Calculated properties

| crystal | symmetry | system | method | remark | result | experiment |
|---|---|---|---|---|---|---|
| Y2AgSe | Cmcm | - | PET-OMat-S (machine-learned potential) | - | bulk modulus K 70 GPa | - |
| α-PbO2-type germanium(IV) oxide | Pbcn | - | HISS | - | volume per atom 8.9 Å³ per atom | GeO2 (P42/mnm): volume = 9.26 Å³/atom (diffraction) |
| Sc3RhCo2Ge3 | Amm2 | - | PET-OMat-S (machine-learned potential) | - | enthalpy of formation -0.78 eV per atom | - |
| Sr5Se4Te | I4/m | (001) surface plane, 6.3 Å film | PBEsol | - | surface energy per unit area 0.36 J/m2 | - |
| Y6As2P3Bi | C2 | - | PET-OMAD-S (machine-learned potential) | - | enthalpy of formation -1.50 eV per atom | - |
| YSc3Al4O12 | Pm | - | rMS-RPBEl | - | hole conductivity effective mass (directional harmonic mean) 1.096 m₀ | - |
| V2WNi | P4/mmm | - | PBEsol | - | D(E) averaged from about 0.4 eV below to about 0.4 eV above E_F 1.181 states/eV per atom | - |
| RhPt3In | Cmcm | (001) surface, 3.9 Å film | rev-vdW-DF2 | - | D(E) averaged from about 0.2 eV below to about 0.2 eV above E_F 1.176 states/eV per atom | - |
| NaBaGaF6 | P312 | Pb-on-Na substitution (PbNa), 1 in 6 | PBEsol | - | calculated largest gap near E_F 4.314 eV; calculated E_gap (HOMO-LUMO) 0.772 eV | - |
| LiNbO2 | P63/mmc | Sc substituting for Nb, 1 in 8 | mBEEF | doubtful: the moment doesn't fit the electron count, so bands are partly filled on this k-mesh | net μ_spin per cell 1.004 μ_B; maximum atom-resolved spin moment 0.179 μ_B | - |
| RbYbO2 | R-3m | S-on-O substitution (SO), 1 in 14 | SevenNet-l3i5 (machine-learned potential) | - | substitution energy 1.72 eV | - |
| Ir2PdSn4 | R-3m | (10-11) surface plane, 7.2 Å film | r2SCAN+D3(BJ)-ATM | - | D(E) averaged from about 0.2 eV below to about 0.2 eV above E_F 0.491 states/eV per atom | - |
| Hf3Ta2NbC6 | P-3m1 | neutral Ta-on-Hf antisite (site 2 of 2), 36-atom cell, from the pure elements | AM05 | doubtful: it includes the strain energy of another functional's geometry | defect formation enthalpy ΔH_f 0.88 eV | - |
| manganese tetraboride | - | (010)-oriented slab, about 11 Å thick, with Al for the outermost B | HSE06 | - | D(E) averaged from about 0.2 eV below to about 0.2 eV above E_F 0.122 states/eV per atom; spin polarisation of the electronic states near the Fermi level -46.69 %; maximum atom-resolved spin moment 0.999 μ_B | - |
| tungsten hemiboride | I4/mcm | Al-on-W substitution (AlW), 1 in 16 | AM05 | doubtful: it includes the strain energy of another functional's geometry | substitution energy 0.32 eV | - |
| In5P3Sb2 | Imm2 | - | PBEsol+D3(BJ) | doubtful: it includes the strain energy of another functional's geometry | enthalpy of formation -0.06 eV per atom | - |
| Ba5InAl5 | P-6m2 | Ga-on-Al substitution (GaAl) (4-fold site), 1 in 15 | r²SCAN | doubtful: the cells may differ in a second way, such as a distortion that only some of them made, so their differences needn't come from the stated change | a 6.143 Å; lattice parameter c 11.21 Å; average distance from the dopant site to its 4 nearest neighbors 2.662 Å; lattice volume change on a per-atom basis 0.608 % | - |
| 1T-niobium(IV) sulfide | - | - | rVV10 | - | D(E) averaged from about 0.4 eV below to about 0.4 eV above E_F 0.557 states/eV per atom | - |
| NaLaNiWO6 | P21/m | - | HSE06 | - | calculated largest gap near E_F 4.403 eV; calculated E_gap (HOMO-LUMO) 4.403 eV; maximum atom-resolved spin moment 1.756 μ_B | - |
| Cr4Fe | C2/m | - | r²SCAN | doubtful | bulk modulus K 244 GPa | - |
| KAs4O6Br | P6/mmm | Cd substituting for As, 1 in 12 | r²SCAN | - | substitution energy 2.11 eV | - |
| dilithium sulfide | Pnma | (010) surface plane, 3.8 Å film | PBEsol | - | surface energy per unit area 0.50 J/m2 | - |
| ScIrAu2 | P4/mmm | - | r²SCAN | - | a 3.973 Å; lattice parameter c 4.205 Å | - |
| LiZn2GaO4 | I-42m | Ag substituting for Zn, 1 in 8 | HSE06 | doubtful: the run may have ended in a false, metastable or unconverged electronic or spin state | calculated largest gap near E_F 2.035 eV; calculated E_gap (HOMO-LUMO) 0.000 eV | - |
| Bi2Sb4STe8 | Cm | freestanding sheet, 2 layers | HSE06+D3 | - | cleavage energy 0.25 J/m2 | - |
| copper(II) sulphide | F-43m | - | PBEsol+D3(BJ) | - | volume per atom 16.5 Å³ per atom | CuS (P63/mmc): volume = 16.97 Å³/atom (diffraction) |
| Ag4Al7 | C2/m | - | BEEF-vdW | - | D(E) averaged from about 0.4 eV below to about 0.4 eV above E_F 0.317 states/eV per atom | - |
| O3-nickel(IV) oxide | - | freestanding sheet, 1 layer | LDA | - | cleavage energy 0.29 J/m2 | - |
| SrRh2Sn2 | I4/mmm | (100) surface, 4.4 Å film | rev-vdW-DF2 | doubtful: it includes the strain energy of another functional's geometry | surface energy per unit area 1.02 J/m2 | - |
| Ti2VO6 | C222 | Cr-on-vanadium substitution (Cr(V)), 1 in 4 | PBEsol+DMFT | - | max. long-lived d moment (PM state) 1.767 μ_B; maximum equal-time d-shell moment 2.155 μ_B | - |
| Hf4CN3 | P4/mmm | (110) surface plane, 6.8 Å film | r²SCAN | doubtful | electron work function 2.34 eV | - |
| BaSrAgSb | F-43m | Pb-on-Sb substitution (PbSb), 1 in 8 | LDA | doubtful: it includes the strain energy of another functional's geometry | substitution energy 0.94 eV | - |